Computed values

| Formula | Space group | System | Functional | Remark | Result | measured |
|---|---|---|---|---|---|---|
| tetragonal Au2GaAsSe4 | I-4 | - | PET-OMat-S+D3(BJ) (machine-learned potential) | - | average volume per atom 26 A^3/atom | - |
| tetragonal Zr5Al3 | I4/mcm | - | DFT (PBEsol) | - | computed energy gap 0.0 eV | - |
| V3Mn5Co3Zn | P3m1 | - | r2SCAN meta-GGA | doubtful | computed energy gap 0.0 eV | - |
| tetragonal CoPt3 | P4/nmm | - | HISS | - | magnetic moment 0.9 μ_B/atom | Co0.25Pt0.75 (Pm-3m): saturation moment per atom 0.61 μB |
| monoclinic Au8Zn2Tl | C2/m | - | DFT (PBEsol) | - | mean bond length between the Tl site and its 12 nearest neighbours 3.183 Å | - |
| body-centered cubic Ag3PO4 | - | uniaxially strained by +1.6% along [001], zero transverse strain | DFT (PBEsol) | doubtful: the gap is so narrow that the bands may be crossed or inverted | computed E_g (direct) 0.149 eV | - |
| Ga2SeTe2 | R-3m | - | r2SCAN+rVV10 | doubtful: it relaxed to a cell whose proportions differ from the given one's by over 8% | near-Fermi-level density of states (DOS, window half-width ≈ 0.2 eV) 0.399 states/eV per atom; Voigt–Reuss–Hill shear modulus 12.34 GPa; E_VRH 33.11 GPa; elastic stiffness coefficient c11 67.26 GPa; elastic stiffness coefficient c12 39.53 GPa; elastic stiffness coefficient c13 21.71 GPa | - |
| CuAl3P2S2 | P-4m2 | - | DFT (PBEsol) | doubtful | electron effective mass 0.40 m₀ | - |
| triclinic MgBi4O8 | P-1 | - | DFT (PBEsol) | - | threshold energy for strong absorption (10 per micrometer) 1.197 eV; reflectance (589 nm) 19.34 %; index of refraction at 589 nm 2.434; imaginary refractive index (589 nm) 0.527; index of refraction at 193 nm 1.739; imaginary refractive index (193 nm) 1.789 | - |
| BaAsTe2F | C2/m | - | r2SCAN-L | - | computed energy gap 0.2 eV | - |
| HfFe2Ge | Fm-3m | - | r2SCAN meta-GGA | - | elastic stiffness coefficient c44 123.2 GPa; ν_H 0.257; isotropic aggregate V_P 5.798 km s⁻¹; S-wave velocity of the polycrystalline material 3.314 km s⁻¹; θ_D from the mean sound velocity 466.2 K | - |
| triclinic Li2Ba7Sn2P12O40 | P-1 | - | r2SCAN meta-GGA | - | electron effective mass 2.70 m₀ | - |